InGa4As5 in R3m, (11-20) surface, 4.1 Å film by LDA → calculated band gap 1.49 eV; vs experiment: Ga0.8In0.2As (alloy, F-43m): band gap = 1.13 eV (film, 300 K, direct, epitaxial single crystal on (100) GaAs, n = 1e17 to 1e18 cm-3, electroreflectance)
PbCdSSe(11$\bar{2}$0) slab in #160, 4.0 Å thin film by HSE06@PBE → calculated band gap 2.46 eV
scheelite-type strontium molybdate(001) slab, 9.1 Å thin film by HSE06@PBE → calculated band gap 5.51 eV
half-Heusler lithium zinc nitride(110) slab, 8.7 Å thin film by HSE06@PBE → calculated band gap 1.47 eV; vs experiment: bulk LiZnN (F-43m): band gap = 1.91 eV (at an unstated temperature)
chalcopyrite AgInSe2 in I-42d by LAK → calculated band gap 0.74 eV; vs experiment: band gap = 1.18 eV
gallium(III) nitride, (110)-oriented slab, thickness t ≈ 8 Å by WC → calculated band gap 1.44 eV
Pb$_{3}$S$_{2}$Se(11$\bar{2}$0) slab in #164, 6.3 Å thin film by HSE06 → calculated band gap 0.00 eV
orthorhombic niobium tungsten telluride (NbWTe4) in No. 31, two-dimensional crystal, number of layers: 2 by PBE+D3(BJ) → calculated band gap 0.00 eV
PtCu$_{2}$(11$\bar{2}$0) slab in #164, 4.0 Å thin film by PBE → calculated band gap 0.00 eV
NbNBr in P3m1, sheet, 2 layers by PBE+D3(BJ) → calculated band gap 0.00 eV
Si$_{4}$H, 2D form, Br substituted for the outermost H atoms by SCAN → calculated band gap 1.09 eV
Ta$_{5}$NbC$_{2}$N in #1 by PBEsol → calculated band gap 0.00 eV
copper indium telluride(110) slab in #122, 4.3 Å thin film by LDA → calculated band gap 0.93 eV; vs experiment: bulk CuInTe2 (chalcopyrite, I-42d): band gap = 0.95 eV (298 K)
LaTaO4 in P2/c, (010) surface, 17.0 Å film by PBEsol → calculated band gap 3.84 eV
YAl$_{3}$N$_{4}$ in #65 by PBE → calculated band gap 1.75 eV
NaAgPtH$_{4}$ in #119 by PBEsol → calculated band gap 0.00 eV
Nb$_{3}$V$_{2}$N$_{5}$(010) slab in #38, 14.3 Å thin film by PBEsol → calculated band gap 0.00 eV
Sc$_{3}$GaO$_{6}$ in #146 by HSE06 → calculated band gap 6.21 eV
TaWGe$_{2}$Si$_{2}$, (100)-oriented slab, film thickness ~8 Å, plane indexed on the ordered lattice, Zr replacing the outermost Ge atoms by PBE → calculated band gap 0.00 eV
titania(010) slab in #62, 7.5 Å thin film by PBE+U → calculated band gap 3.40 eV; vs experiment: bulk TiO2 (phase not stated): band gap = 3.05 eV (at T above 800 K)
Sb$_{2}$SeTe$_{2}$ in #160, 2D form, 1L by HSE06 → calculated band gap 1.14 eV; vs experiment: bulk Sb2SeTe2 (alloy, R-3m): band gap = 0.42 eV (98 K, FTIR)
zinc-blende SiGe(110) slab, slab thickness 9.8 Å, H-passivated by PBE0@PBE → calculated band gap 2.32 eV; vs experiment: Si0.5Ge0.5 (alloy, amorphous): optical gap = 1.45 eV (film, hydrogenated a-Si,Ge:H, about 50 at.% Ge, glow discharge, Tauc plot)
Al$_{2}$PAs in #160 by PBEsol0 → calculated band gap 2.77 eV
BiSbS3 in C2/m, sheet, 2 layers by LDA → calculated band gap 0.41 eV